First-principles data

compound, symmetry, case, functional, remark, result, experimental value
MgCu2SiS2TeSe, P1, -, DFT (PBEsol), doubtful, total (electronic + ionic) dielectric constant 10.8, -
LuTaN2O, Ima2, -, DFT (PBEsol), -, lowest Γ-point phonon frequency excluding acoustic modes (imaginary reported as negative) 67.02 cm⁻¹; ⟨ε∞⟩ 10.34; n∞ (orientational average) 3.216, -
BaTiN2, P4/nmm, -, RS-DDH, -, calculated Eg (direct) 1.971 eV, -
VInSbF6, P3, -, LDA+U, -, magnetic moment 0.33 μ_B/atom, -
silicon phosphide (SiP), R3m, -, HSE06+D3(BJ), -, calculated bandgap 0.43 eV, SiP (Cmc21): band gap = 1.71 eV
SrAuCuSi2, F222, -, DFT (PBEsol), -, DOS within ~0.4 eV of EF 0.324 states/eV per atom, -
Ba2ZnIn, Fm-3m, -, r²SCAN+D4, -, average volume per atom 36.3 Å^3/atom, -
L21 AuAgZn2, -, using the ScAgZn2 cell parameters, DFT (r2SCAN), -, mean nearest-neighbour (NN) spacing 2.770 angstrom; mean Au-site bond distance (CN = 8) 2.770 angstrom, -
GaAsSe4, P-42c, -, rVV10, -, average volume per atom 30.0 Å^3/atom, -
In4Al2AsSb5, P3m1, -, DFT (r2SCAN), -, a 4.496 angstrom; length of lattice vector c 22.00 angstrom; ρ_calc 5.161 g cm⁻³; mean nearest-neighbour (NN) spacing 2.707 angstrom, -
Ga2O3, R3m, -1% biaxial strain in the (0001) plane, B1WC, -, calculated bandgap 3.59 eV, unstrained Ga2O3 (C2/m): band gap = 4.98 eV
ordered Zn0.5Hg0.5SnAs2, I-4, -, DFT-LDA, -, aggregate shear-wave velocity VS 2.176 km/s; θD from the mean sound velocity 244.7 K, -
La2CdPbO4Br2, Amm2, -, DFT (r2SCAN), doubtful, direction-averaged hole mass mh (harmonic mean) 1.734 m₀, -
Ca2SrSn2O7, I4/mmm, -, r²SCAN+D3(BJ), -, average volume per atom 13.4 Å^3/atom, -
Cu2TlGaSe4, I-4, -, DFT (PBEsol), -, calculated bandgap 0.00 eV, -
MgPtPdSn, F-43m, -, SCAN+rVV10, -, DOS within ~0.2 eV of EF 0.335 states/eV per atom; average electron speed at the Fermi level 9.895 10⁵ m/s, -
tin triphosphide (SnP3), Pmm2, -, MACE-MPA-0 (machine-learned potential), doubtful: it relaxed to a cell whose proportions differ from the given one's by over 8%, E_form 0.11 eV per atom, -
PoCl, C2/m, +1.5% (001) biaxial strain, r²SCAN+rVV10, -, energy relative to the unstrained structure 2.645 meV per atom; average in-plane stress (tensile positive) 0.873 GPa, -
CdZrZn, P4/nmm, -, SOGGA11, -, average volume per atom 20.8 Å^3/atom, -
ordered HfSi0.75Ge0.25, Pm, using the Pt4Si3Ge cell parameters, DFT-LDA, -, DOS within ~0.2 eV of EF 0.290 states/eV per atom, -
Si7C, Amm2, under +2.25% shear between [100] and [001], Tersoff (force field), without LO-TO splitting, highest optical phonon frequency at Γ 791 cm⁻¹, -
Na2CrOCl5, Cm, -, DFT (r2SCAN), -, E_form -1.56 eV per atom, -
W3V, Fm-3m, -, PET-OMat-S (machine-learned potential), -, Γ-point frequency of the computational cell's topmost phonon branch 277.0 cm⁻¹, -
CdPtSn2O6, Cmmm, -, PET-OMat-S (machine-learned potential), -, average volume per atom 13.1 Å^3/atom, -
TeSe2, R-3m, -, DFT-LDA, doubtful: it includes the strain energy of another functional's geometry, E_form 0.00 eV per atom, -
ordered MnAlSi0.5Ge0.5, Imma, -, SevenNet-l3i5 (machine-learned potential), -, E_form -0.29 eV per atom, -
ordered Sr0.5Ca0.5O, P4/mmm, -, DFT (r2SCAN), -, calculated bandgap 3.83 eV, -
ZrTi2TaN4, P2/m, -, DFT (r2SCAN), -, E_form -1.69 eV per atom, -
CaWO4, P2/c, +0.8% biaxial strain in the (100) plane, hybrid DFT (HSE06), -, calculated bandgap 4.95 eV, -
Mn3Ga2Al, Cmmm, -, DFT (r2SCAN), -, calculated bandgap 0.00 eV, -
Rb2CAs2, C2/m, -, DFT (r2SCAN), -, As-site bond distance averaged over the first neighbor shell 1.761 angstrom, -
Fe6Sn3SiGe2, Immm, -, TM, doubtful: it includes the strain energy of another functional's geometry, formation energy referenced to the Fm-3m phases of Fe2SnGe and Fe2SnSi 3.636 meV per atom, -